Computed values

When Mg₂Cd₂HgTe₅ [R3m] is calculated with PBEsol, the unit cell dimension a is 4.589 angstrom and the lattice parameter c is 55.88 angstrom.
When the (1 1 0) face of SrCaTe₂ [P4/mmm] (12.9 Å thick film) is calculated with LAK (remark: doubtful: it includes the strain energy of another functional's geometry), the surface formation energy is 0.31 J/m².
We ran HSE06@PBE on the (11-20) surface of ZnSiN2 [R3m] (4.6 Å film) and found that its valence band maximum below the vacuum level is 6.55 eV.
When Fe₅CuPd₂N₂ [I4/mmm] is calculated with PBE, the cell volume per atom is 11.6 Å³/atom.
We ran AM05 on the (0 0 1) face of GeSi₂ [C2/c] (H-capped slab of thickness 12.9 Å) and found that its electron affinity is 3.59 eV.
We ran PBEsol on a neutral Ni vacancy (VNi) (next to 4 Ni, 4 Pd and 4 Pt) in FePtPd₂Ni₄ [P4mm] (pure-element reservoirs, 32-atom supercell) and found that its formation energy is 1.55 eV.
When RuCuAl₄ [P2₁/m] is calculated with PBEsol, the calculated band gap is 0.00 eV.
When a Pb dopant on an Al site (PbAl) (site 1 of 3) in Ga₃Al₃AsP₅ [P1] (1/9 substitution) is calculated with PBE, the net spin magnetic moment per cell is 0.992 μ_B and the largest atomic spin magnetic moment is 0.111 μ_B.
We ran PBE+D3(BJ) on CdCl₂ [R3̄m] and found that its unit cell dimension a is 3.858 angstrom, its lattice parameter c is 17.46 angstrom, its crystal density is 4.057 g/cm³, its average nearest-neighbour interatomic distance is 2.655 angstrom and its mean layer spacing is 5.822 angstrom. Experiment gives it a = 3.854 Å (CdCl2 type) and a density of 4.047 g/cm³ (hexagonal, 298 K).
When the (0001) surface of D019 WIr3 [P63/mmc] (6.6 Å film) is calculated with PBEsol, the density of states within about 0.2 eV of the Fermi energy is 0.647 states/eV per atom.
When a Bi dopant on a Si site (BiSi) (next to 4 Si) in SnSi₃ [R3m] (Bi doping level: 8.33%) is calculated with SCAN, the calculated energy of the lowest unoccupied state relative to the highest occupied state is 0.000 eV.
When the (101̄1) face of NiAl₄ [R3̄m] (7.3 Å thick film) is calculated with PBE, the surface formation energy is 1.03 J/m².
When Nb₂MoCN₂ [P6̄m2] is calculated with MACE-MPA-0 (machine-learned potential), the elastic tensor component C44 is 68.52 GPa, the Poisson's ratio (Hill) is 0.353, the longitudinal wave speed c_L in a polycrystal is 7.540 km s⁻¹, the transverse acoustic velocity v_T in polycrystalline form is 3.593 km s⁻¹ and the Debye temperature (elastic) is 543.2 K.
We ran PBEsol on the (0 0 1) face of pyrite-type PdSb₂ (12.9 Å thick film) and found that its average nearest-neighbour interatomic distance is 2.617 angstrom, its distance between the top and bottom atomic planes of the slab is 10.90 angstrom and its closest atom–atom distance is 2.594 angstrom.
We ran MACE-MPA-0+D3(BJ) (machine-learned potential) on BiSbSeTe₂ [P2₁/m] and found that its Hill shear modulus is 17.75 GPa, its Hill Young's modulus E_H is 45.32 GPa and its Poisson's ratio (Hill) is 0.277.
When the (1 1 0) face of Pb₆S₃SeTe₂ [P2/m] (11.5 Å thick film) is calculated with PBE, the calculated band gap is 0.53 eV.
We ran vdW-DF-cx on the (001) surface of Ruddlesden-Popper Ba2ZrO4 [I4/mmm] (13.4 Å film) and found that its calculated minimum direct band gap is 3.088 eV.
When Ga₂Al₃P₃As₂ [Cm] is calculated with PBEsol, the harmonic average of the effective mass of holes over crystal directions is 0.246 m_e, the Hill shear modulus is 45.32 GPa and the Hill Young's modulus E_H is 114.3 GPa.
When TiNbCN [P4/mmm] is calculated with PBE, the density of states within about 0.4 eV of the Fermi energy is 0.383 states/eV per atom.
We ran PBE on a neutral Co-on-Nb antisite in L12 NbCo3 [Pm-3m] (32-atom cell) (remark: doubtful) and found that its density of states within about 0.4 eV of the Fermi energy is 0.973 states/eV per atom and its spin polarisation near the Fermi level is -37.31 %.
When the (0 1 0) face of Sn₂Ge₃SeTe₄ [Cm] (6.3 Å thick film) is calculated with HSE06 (remark: doubtful: the k-mesh, or the interpolation on it, may be too coarse), the calculated band gap is 0.72 eV.
When a two-dimensional structure of Ge₂SSe [P2₁/m] (2 layers thick) is calculated with rev-vdW-DF2, the electron affinity is 3.75 eV.
When a N dopant on a S site (NS) (next to 1 Hg and 3 Mg) in MgHgS₂ [R3m] (25% nitrogen-substituted, +1.5% equibiaxial strain in (0001) ∥ cubic {111}) is calculated with r²SCAN (remark: doubtful: differences from other cells or methods may come from unequal k-meshes, smearings or other settings), the largest atomic spin magnetic moment is 0.615 μ_B.
When a sheet of Ta3Te5S is calculated with PBEsol (remark: doubtful: the cell and its end members may not have kept one structure), the alloy formation energy referenced to the corresponding TaS₂ and TaTe₂ sheets is 8.339 meV per atom.
We ran PET-OMAD-S (machine-learned potential) on InGaS₃ [C2/m] (remark: without LO-TO splitting) and found that its highest-frequency Γ mode without LO–TO splitting is 372 cm^-1.
We ran PBE on the (0001) face of beta-Sn₃N₄ [P6₃/m] (3.4 Å thick film) and found that its electron affinity is 5.06 eV.
We ran PBEsol on YAl2InN4 [P2/m] and found that its m_e* is 0.31 m_e.
When a two-dimensional structure of SiS₂ [P4₂/nmc] (1-layer) is calculated with PET-OMat-S+D3(BJ) (machine-learned potential), the cleavage energy is 0.30 J/m².
We ran r²SCAN+rVV10 on the (0 1 0) face of TiAlAs [Fdd2] (11.1 Å thick film) and found that its workfunction is 3.89 eV.
We ran PBEsol on an As dopant on a Si site (AsSi) (10-fold site) in CoNiSi₄ [R3̄m] (1/16 substitution) and found that its energy of substitution is 1.03 eV.
When MnPSe3 [R-3] is calculated with RPBE (remark: not the ground state), the density of states within about 0.2 eV of the Fermi energy is 0.386 states/eV per atom, the spin polarisation near the Fermi level is 45.06 % and the largest atomic spin magnetic moment is 4.012 μ_B. When it is measured, the ordered moment is 3.6 μB (for Mn, 1.5 K, neutron powder diffraction).
When a neutral Rh-on-Ru antisite in RuRhAl2 [P4/mmm] (32-atom cell) is calculated with revTPSS, the density of states within about 0.4 eV of the Fermi energy is 0.347 states/eV per atom.